Calculated properties

crystal	symmetry	system	functional	remark	result	measured
MnNiTe2	R-3m	-	PBEsol	-	enthalpy of formation 0.0 eV/atom	-
HgS	P3221	Bi substituting for S, 1 in 12	PBE+D3	doubtful: it includes the strain energy of another functional's geometry	substitution energy 1.5 eV	-
Co2Al3	C2/m	-	PET-OMat-S (machine-learned potential)	-	polycrystalline shear modulus in the Voigt-Reuss-Hill approximation 59.83 GPa; modulus of elasticity (Hill average) 150.9 GPa; ν (Hill average) 0.261	-
Zr3WRu2Si3	Amm2	-	PW91	-	enthalpy of formation -0.8 eV/atom	-
FeI2	-	point defect Ga_Fe in a sheet, 25% Ga-doped, at an in-plane biaxial strain of +0.5%	WC	not the ground state	spin polarization P close to the Fermi level -78.80 %; net spin magnetisation per cell 11.52 μB; largest atomic spin magnetic moment 3.388 μB	-
α-SnSe	Pnma	-	r²SCAN+rVV10	-	computed lowest direct bandgap 1.135 eV	smallest direct gap 1.3 eV
AgCuIn4	I422	(100) surface, 13.5 Å thick film	r2SCAN	-	surface energy 0.6 J/m²	-
SiGeO4	P6_3mc	-	rigid-ion Morse (force field)	-	V/N 19 Å³/atom	-
rock-salt YN	Fm-3m	-	WC	-	V/N 14 Å³/atom	volume 14.65 Å³/atom (diffraction)
AuHO2	Pmn2_1	-	PBE	-	V/N 10 Å³/atom	-
L12 Au3Li	-	point defect Pd_Li, 12.5% Pd-doped	r2SCAN	-	cell length a 4.034 Å; ⟨d⟩ from the doped site to its 12 NNs 2.874 Å; relative variation of the volume per atom 0.755 %	-
Fe3Co2Ni	P4/mmm	-	PET-OMat-S (machine-learned potential)	-	bulk modulus K 164 GPa	-
Sc2TiSiO7	Cm	-	PBE	doubtful: it includes the strain energy of another functional's geometry	enthalpy of formation -3.2 eV/atom	-
In4GaSb5	R3m	-	PBE	-	enthalpy of formation -0.1 eV/atom	-
NaBiF6	Fm-3m	neutral Na vacancy, 32-atom cell	vdW-DF	-	largest atomic spin magnetic moment 0.100 μB	-
InGaAl2O6	R3	point defect Zn_Al (site 2 of 2), 1/8 substitution	MACE-MPA-0 (machine-learned potential)	-	substitution energy 4.7 eV	-